TaRhPt<sub>2</sub> (space group No. 123); GGA-PBEsol; Debye temperature from elastic constants 373.1 K
NbRuIrCo (space group No. 47); DFT-LDA (remark: without LO-TO splitting); highest Γ-point phonon frequency 221 cm^-1
TiAuIn<sub>2</sub> (space group No. 123); HSE06 hybrid DFT; Debye temperature from elastic constants 256.1 K
ordered Na<sub>0.5</sub>Li<sub>0.5</sub>BeSb (space group No. 164); GGA-PBEsol; average volume per atom 19.4 Å3/atom
BAl4As4Sb (space group I-4m2); r2SCAN meta-GGA (remark: doubtful); ⟨ε<sub>∞</sub>⟩ 9.821; n<sub>avg</sub> (long-wavelength limit, mean over directions) 3.134
Sn2S3Te (space group Pm); rVV10 (remark: without LO-TO splitting); highest Γ-point phonon frequency 285 cm^-1
CaSnS<sub>2</sub> (space group No. 123), +3% isotropic strain within the (001) plane; BEEF-vdW (remark: doubtful: the gap is so narrow that the bands may be crossed or inverted); computed minimum direct band gap 0.135 eV
tellurium dioxide (TeO<sub>2</sub>) (space group No. 26); HSE06+D3(BJ); computed minimum direct band gap 4.723 eV; vs experiment: TeO2 (alpha-TeO2 (paratellurite), P41212): smallest direct gap 3.79 eV (powder, diffuse reflectance spectroscopy)
ilmenite-type magnesium metagermanate, uniaxial [0001] strain of -3%; WC; elastic strain energy 7.001 meV atom⁻¹; uniaxial stress (tension positive) -7.471 GPa
Cs<sub>2</sub>HgPo<sub>2</sub> (space group No. 12), uniaxial [001] strain of +1%; B1WC; computed E<sub>g</sub> 1.55 eV
HfZr3Pt8 (space group Immm); GGA-PBEsol (remark: without LO-TO splitting); highest Γ-point phonon frequency 195 cm^-1
Ta<sub>2</sub>NbAl<sub>9</sub> (space group No. 69); r2SCAN meta-GGA; computed E<sub>g</sub> 0.00 eV
ordered Ta<sub>0.5</sub>Nb<sub>0.5</sub>N (space group No. 51); r2SCAN meta-GGA; formation energy from the elements -1.28 eV atom⁻¹
Ta<sub>10</sub>VCr (space group No. 12); r2SCAN meta-GGA; lowest optical phonon frequency at Γ (imaginary shown as negative) 84.42 cm^-1
Ca<sub>3</sub>SeTe<sub>2</sub> (space group No. 164); MACE-MPA-0 (machine-learned potential); bulk modulus K 38 GPa
Bi2GeO5 (space group Cmc21), +1% biaxial strain in the (001) plane; r2SCAN meta-GGA; lowest optical phonon frequency at Γ (imaginary shown as negative) 50.83 cm^-1; ⟨ε<sub>∞</sub>⟩ 4.801; n<sub>avg</sub> (long-wavelength limit, mean over directions) 2.191
ordered CdSe<sub>0.25</sub>S<sub>0.5</sub>Te<sub>0.25</sub> (space group No. 8); HSE06 hybrid DFT; density 5.216 g/cm^3; mean nearest-neighbor separation 2.601 Å; lattice parameter a 16.01 Å; lattice parameter b 4.329 Å; lattice parameter c 7.485 Å; cell angle beta (conventional cell) 117.8 deg
MoPt<sub>2</sub>Ag (space group No. 123); GGA-PBEsol; formation energy from the elements -0.24 eV atom⁻¹
indium(III) arsenate (InAsO<sub>4</sub>) (space group No. 82); MACE-MPA-0 (machine-learned potential); lowest optical phonon frequency at Γ (imaginary shown as negative) 105.2 cm^-1
ordered Ta<sub>0.25</sub>Nb<sub>0.75</sub>CoSi (space group No. 215); M06-SX; directional harmonic mean hole mass ⟨1/m<sub>h</sub>*⟩⁻¹ 0.619 m_0; mixing enthalpy with respect to F-43m NbCoSi and F-43m TaCoSi -0.169 meV atom⁻¹
zirconium(IV) sulfide (ZrS<sub>2</sub>) (space group No. 29); MACE-MPA-0 (machine-learned potential); lowest optical phonon frequency at Γ (imaginary shown as negative) 69.59 cm^-1
ordered HgTe<sub>0.75</sub>Se<sub>0.25</sub> (space group No. 6); PET-OMat-S+D3(BJ) (machine-learned potential); formation energy from the elements -0.08 eV atom⁻¹
Y<sub>2</sub>Pt<sub>2</sub>Sn (space group No. 71); GGA-PBEsol; speed of sound (longitudinal, polycrystalline) 4.007 km/s; polycrystalline transverse sound velocity 1.890 km/s; Debye temperature from elastic constants 228.1 K
CdI2-type silicon disulfide, uniaxial [11-20] strain of -1%; rVV10; lowest optical phonon frequency at Γ (imaginary shown as negative) 220.8 cm^-1